First-principles data

crystal; space group; system; functional; result; experiment
SrTiO3; P4mm; at 5 GPa; DFT-PBEsol; "cell parameter a 3.863 Å; unit-cell edge length c 3.862 Å; density 5.287 g/cc; average nearest-neighbour interatomic distance 2.087 Å; volumetric strain -2.662 %"; SrTiO3 (cubic, Pm-3m) at ambient pressure: density = 5.1 g/cm³ (298 K)
Sc2AlBN4; P3m1; P = 8 GPa; DFT-PBEsol; "cell parameter a 3.162 Å; unit-cell edge length c 9.969 Å; density 3.535 g/cc; average nearest-neighbour interatomic distance 1.790 Å; average nearest-neighbor distance at the 4-coordinate Sc site 2.000 Å"; -
Ru2GeSi; P21; +1.6% uniaxial strain along [010]; DFT-PBE; "cell parameter a 4.783 Å; b lattice parameter 4.893 Å; unit-cell edge length c 4.795 Å; density 8.964 g/cc; average nearest-neighbour interatomic distance 2.430 Å; min. Ru–1NN distance 2.417 Å"; -
LuRuB; P-62m; -; DFT-PBEsol; "cell parameter a 6.555 Å; unit-cell edge length c 3.309 Å; density 11.60 g/cc; average nearest-neighbour interatomic distance 2.454 Å; min. Ru–1NN distance 2.311 Å; longest Ru–neighbour distance in the first coordination sphere 2.863 Å"; -
Al2Ga2SiO8; C2/m; -; DFT-PBEsol; "cell parameter a 12.00 Å; b lattice parameter 2.894 Å; unit-cell edge length c 9.187 Å; density 4.491 g/cc; average nearest-neighbour interatomic distance 1.816 Å; conventional-cell β 125.9 deg"; -
SrCaZrTiO6; F-43m; -; DFT-PBE; "cell parameter a 8.053 Å; density 4.615 g/cc; average nearest-neighbour interatomic distance 2.145 Å"; -
CuSnO2; P4mm; -; PBE+D3(BJ); "cell parameter a 3.858 Å; unit-cell edge length c 4.044 Å; density 5.909 g/cc; average nearest-neighbour interatomic distance 2.035 Å; min. O–1NN distance 1.960 Å; longest O–neighbour distance in the first coordination sphere 1.960 Å"; -
Ti2V2CN; C2/m; +0.5% (001) biaxial strain; DFT (r2SCAN); "cell parameter a 9.137 Å; b lattice parameter 6.879 Å; unit-cell edge length c 5.991 Å; density 5.249 g/cc; average nearest-neighbour interatomic distance 2.026 Å; min. N–1NN distance 1.997 Å"; -
FePtPdNi; Pmmm; -0.75% (010) biaxial strain; DFT-PBEsol; "cell parameter a 3.592 Å; b lattice parameter 3.819 Å; unit-cell edge length c 3.778 Å; density 13.33 g/cc; average nearest-neighbour interatomic distance 2.607 Å; min. Fe–1NN distance 2.607 Å"; -
Zn2SSe; Pmn21; -; DFT-PBEsol; "cell parameter a 3.879 Å; b lattice parameter 6.728 Å; unit-cell edge length c 6.368 Å; density 4.831 g/cc; average nearest-neighbour interatomic distance 2.349 Å"; -
CuBiTeSe; Pmc21; +3% (100) biaxial strain; DFT-PBE; "cell parameter a 4.181 Å; b lattice parameter 4.501 Å; unit-cell edge length c 13.01 Å; density 6.499 g/cc; average nearest-neighbour interatomic distance 2.552 Å; min. Bi–1NN distance 2.716 Å"; -
CdI2-type FeBr2; -; -; rev-vdW-DF2; "cell parameter a 3.674 Å; unit-cell edge length c 6.214 Å; density 4.930 g/cc; average nearest-neighbour interatomic distance 2.602 Å; min. Fe–1NN distance 2.602 Å; longest Fe–neighbour distance in the first coordination sphere 2.602 Å"; a = 3.74 Å (CdI2 type), density = 4.636 g/cm³ (298 K)
BiInS2Te; Imm2; -; DFT-PBE; "cell parameter a 7.643 Å; b lattice parameter 8.056 Å; unit-cell edge length c 12.75 Å; density 4.362 g/cc; average nearest-neighbour interatomic distance 2.642 Å; min. S–1NN distance 2.537 Å"; -
Co2NiSi6; I4/mmm; -2% axial strain in the [110] direction; DFT-PBE; "cell parameter a 3.776 Å; unit-cell edge length c 16.26 Å; density 4.946 g/cc; average nearest-neighbour interatomic distance 2.310 Å; min. Si–1NN distance 2.297 Å; longest Si–neighbour distance in the first coordination sphere 2.343 Å"; -
Zn3InGaO6; R3m; P = 15 GPa; DFT-PBE; "cell parameter a 3.239 Å; unit-cell edge length c 40.76 Å; density 6.411 g/cc; average nearest-neighbour interatomic distance 1.943 Å; min. Ga–1NN distance 1.870 Å; longest Ga–neighbour distance in the first coordination sphere 1.959 Å"; -
CoPtNi2Si4; Pm; -2% (010) biaxial strain; DFT-PBE; "cell parameter a 5.149 Å; b lattice parameter 3.472 Å; unit-cell edge length c 11.40 Å; density 7.881 g/cc; average nearest-neighbour interatomic distance 2.297 Å; min. Co–1NN distance 2.275 Å"; -
Ruddlesden-Popper Sr3Mo2O7; I4/mmm; -2% biaxial strain in the (001) plane; DFT-PBE; "cell parameter a 3.916 Å; unit-cell edge length c 20.97 Å; density 5.853 g/cc; average nearest-neighbour interatomic distance 2.136 Å; min. Sr–1NN distance 2.462 Å; longest Sr–neighbour distance in the first coordination sphere 2.816 Å"; unstrained Sr3Mo2O7 (I4/mmm): a = 3.967, c = 20.588 Å (powder, X-ray diffraction)
Tb3FeB7; Cmcm; -; DFT-PBE; "cell parameter a 3.426 Å; b lattice parameter 15.77 Å; unit-cell edge length c 9.330 Å"; -
layered perovskite Li2SrTa2O7; I4/mmm; -; DFT-PBEsol; "cell parameter a 3.947 Å; unit-cell edge length c 18.17 Å; density 6.750 g/cc; average nearest-neighbour interatomic distance 2.033 Å"; a = 3.95, c = 18.2 Å (diffraction)
Ga2AlPAs2; Cm; +1% (001) biaxial strain; DFT-PBEsol; "cell parameter a 13.25 Å; b lattice parameter 3.995 Å; unit-cell edge length c 5.555 Å; density 4.340 g/cc; average nearest-neighbour interatomic distance 2.401 Å; min. Ga–1NN distance 2.362 Å"; -
TaNbN2; P-6m2; P = 3 GPa; DFT-PBEsol; "cell parameter a 2.944 Å; unit-cell edge length c 5.520 Å; density 12.10 g/cc; average nearest-neighbour interatomic distance 2.188 Å; min. N–1NN distance 2.186 Å; longest N–neighbour distance in the first coordination sphere 2.193 Å"; -
InCu7O4; C2/m; -; DFT-PBE; "cell parameter a 6.415 Å; b lattice parameter 6.056 Å; unit-cell edge length c 9.219 Å; density 5.861 g/cc; average nearest-neighbour interatomic distance 1.909 Å; conventional-cell β 99.35 deg"; -
Ga5AlAs6; P3m1; +1.2% (0001) biaxial strain; DFT-PBEsol; "cell parameter a 4.055 Å; unit-cell edge length c 19.50 Å; density 4.935 g/cc; average nearest-neighbour interatomic distance 2.454 Å; min. As–1NN distance 2.450 Å; longest As–neighbour distance in the first coordination sphere 2.474 Å"; -
B2 TiRu; Pm-3m; P = 4.5 GPa; DFT-PBEsol; "cell parameter a 3.026 Å; density 8.928 g/cc; average nearest-neighbour interatomic distance 2.620 Å; min. Ru–1NN distance 2.620 Å; longest Ru–neighbour distance in the first coordination sphere 2.620 Å; volumetric strain -1.839 %"; TiRu (CsCl type, Pm-3m) at ambient pressure: a = 3.06 Å